compound & space group & system & experimental value & theory & remark & result \\
\hline
LiO₈ & C2/m, no. 12 & -1% equibiaxial strain in (001) & - & PBE+D3(BJ) & - & volume per atom 10.3 Å3/atom \\
Mg₂H₂SnO₅ & Imm2, no. 44 & - & - & TPSS & - & me* 0.47 m₀ \\
GaAlAsSb & P3m1 & +1.6% biaxial strain in the (0001) plane & - & LDA & - & volume per atom 25.7 Å3/atom \\
FeCoB₂ & Pmn2₁, no. 31 & (001)-plane biaxial strain: +3%, cell clamped out of plane & - & PBEsol & - & average DOS within approximately ±0.2 eV of the Fermi level 0.632 states/eV per atom; spin polarisation of the electronic states near the Fermi level -67.38 %; max. atomic spin moment ms 1.271 μ_B; strain energy 26.77 meV/atom; average in-plane stress (tensile positive) 18.34 GPa \\
Sr2TiHfO6 & P4/mmm & at 6 GPa & - & PET-OMat-S (machine-learned potential) & - & volume per atom 12.8 Å3/atom \\
Ge₃P₄ & Fd3̄m, no. 227 & - & - & PBE & - & average DOS within approximately ±0.4 eV of the Fermi level 0.483 states/eV per atom; Voigt–Reuss–Hill shear modulus 9.18 GPa; E_Hill 26.46 GPa; C11 81.02 GPa; C12 70.80 GPa; C44 13.59 GPa \\
CaCuFeF6 & P-31c & - & - & PBE+U & - & a-axis lattice constant 5.409 Å; c lattice constant 9.829 Å \\
Co₂Pt₂SiGe & P3m1, no. 156 & - & - & SCAN & - & magnetic moment per atom 0.37 Bohr magnetons per atom \\
SrHfO3 & Cmcm & - & SrHfO3 (orthorhombic perovskite, Pnma): density = 7.6 g/cm³ & r2SCAN & - & volumetric mass density 7.676 g/cc; mean NN distance 2.180 Å; a-axis lattice constant 8.114 Å; b 8.214 Å; c lattice constant 8.155 Å; minimum pair distance r_min around Hf sites 2.069 Å \\
Ta6AgAl & Pm-3 & +0.75% biaxial strain in the (001) plane & - & PBEsol & - & average DOS within approximately ±0.2 eV of the Fermi level 1.372 states/eV per atom \\
TiPtSi & Pnma, no. 62 & +1% equibiaxial strain in (010) & - & PBEsol & - & volume per atom 14.7 Å3/atom \\
NaZnO₄ & P2/m, no. 10 & +1.5% axial strain along [010] at fixed cross-section & - & LDA & - & theoretical band gap Eg 0.00 eV \\
GeSi₂O₆ & C2, no. 5 & +1.5% shear, axes [010] and [100] & - & HSE06@PBE & - & theoretical minimum direct band gap 6.849 eV \\
TaWMoP₃ & P6̄m2, no. 187 & P6̄m2-type order, 14% pairs of dissimilar atoms & - & SevenNet-l3i5 (machine-learned potential) & - & E_form -0.75 eV atom⁻¹ \\
InB3N4 & Pmm2 & - & - & LDA & doubtful: it relaxed to a cell whose proportions differ from the given one's by over 8% & volume per atom 10.5 Å3/atom \\
Cu₂TeSe & P6̄m2, no. 187 & (0001)-plane biaxial strain: -3%, cell clamped out of plane & - & RPBE+D3 & - & average DOS within approximately ±0.2 eV of the Fermi level 0.553 states/eV per atom; strain energy 22.16 meV/atom; average in-plane stress (tensile positive) -6.147 GPa \\
GaS (gallium monosulfide) & - & two-dimensional crystal, lattice fixed to that of GaSe & - & PBEsol & - & theoretical band gap Eg 1.54 eV \\
c-elemental silicon & - & - & volume = 20.02 Å³/atom (300 K, diffraction) & PBE & - & volume per atom 20.4 Å3/atom \\
MgCdGa₄O₈ & F4̄3m, no. 216 & (001)-plane biaxial strain: +2%, cell clamped out of plane & - & GFN1-xTB (tight binding) & - & strain energy 5.401 meV/atom; average in-plane stress (tensile positive) 3.558 GPa \\
V2O4Se & C2/m & at 6 GPa & - & PBEsol & - & a-axis lattice constant 8.226 Å; b 6.797 Å; c lattice constant 5.320 Å; volumetric mass density 3.459 g/cc; mean NN distance 1.839 Å; mean bond length between the V site and its 4 nearest neighbours 1.756 Å \\
Hf₅Ga₃ & P6₃/mcm, no. 193 & -1.2% equibiaxial strain in (0001) & unstrained Hf5Ga3 (P63/mcm): volume = 19.48 Å³/atom (diffraction) & PBEsol & - & volume per atom 18.7 Å3/atom \\
MgSiP₂O₈ & Amm2, no. 38 & - & - & TPSS & - & me* 0.49 m₀ \\
Ni (nickel) & Fm3̄m, no. 225 & - & saturation moment per atom = 0.604 μB (extrapolated to 0 K) & PBEsol & - & magnetic moment per atom 0.63 Bohr magnetons per atom \\
Mg₃ZnGe₂O₈ & R3̄m, no. 166 & lattice fixed to that of Mg₃ZnSi₂O₈ & - & HSE06 & - & theoretical minimum direct band gap 4.624 eV \\